We ran HSE06 hybrid DFT on KYP$_2$O$_7$ in #63 and found that its calculated band gap is 7.11 eV.
We ran HSE06 hybrid DFT on CoSeO3·H2O in P2_1/c, No. 14 and found that its calculated band gap is 4.65 eV.
We ran HSE06 hybrid DFT on Cd(C2H6OS)2(SCN)2 in P-1 and found that its calculated band gap is 5.21 eV.
We ran r2SCAN meta-GGA on SrMgZn in P21/c and found that its calculated band gap is 0.00 eV.
We ran HSE06 hybrid DFT on La6Ge3SeS2 in C2/m and found that its calculated band gap is 0.00 eV.
We ran r²SCAN+rVV10 on Sr2CaIn2As4 in C2/m and found that its calculated band gap is 0.46 eV.
When half-Heusler TbNiSb is calculated with HSE06 hybrid DFT (remark: 4f levels left out), the calculated band gap is 0.47 eV.
We ran HSE06 hybrid DFT on CuCrF$_5$ in #15 and found that its calculated band gap is 3.77 eV.
We ran HSE06 hybrid DFT on LaRuIrGe$_2$ in #119 and found that its calculated band gap is 0.00 eV.
When NaNiFeF6 in P-31c is calculated with HSE06 hybrid DFT, the calculated band gap is 4.40 eV.
We ran HSE06 hybrid DFT on CaGa$_2$Br$_6$ in #146 and found that its calculated band gap is 4.09 eV.
We ran HSE06 hybrid DFT on TlS in #166 and found that its calculated band gap is 0.00 eV. In the lab, it shows an optical gap of 1.0 eV (TlS II, α-NaFeO2 type, 298 K, metastable high-pressure phase, measured at ambient pressure; approximate, ±0.1 eV, optical absorption).
When CaCu3Ga2Ru2O12 in Pn-3 is calculated with r²SCAN+U, the calculated band gap is 0.65 eV.
When H6TeO6 in P21/c is calculated with HSE06 hybrid DFT, the calculated band gap is 5.51 eV.
When PtO$_2$ in #166 is calculated with r²SCAN+rVV10, the calculated band gap is 1.78 eV. When PtO2 (P-3m1) is measured, the band gap is 1.8 eV (nanostructure, quoted from Jin et al.).
We ran HSE06 hybrid DFT on Ba2MnInS5 in Cmc21 and found that its calculated band gap is 0.95 eV.